With HSEsol, we obtain for antifluorite Li₂Se (Fm-3m, #225) a calculated E_gap of 3.7 eV.
Calculations on tetragonal SnP with DFT (LDA) yield a calculated E_gap of 0.0 eV.
With DFT (LDA), we obtain for InSb-I (at p = 6 GPa) (remark: doubtful: the gap is so narrow that the bands may be crossed or inverted) a calculated E_gap of 0.1 eV. In the lab, InSb (F-43m) at ambient pressure shows a band gap of 0.16 eV.
With WC, we obtain for T2-MgAl2C2 (P-3m1) (-3% uniaxial strain along [11-20]) a calculated E_gap of 1.6 eV.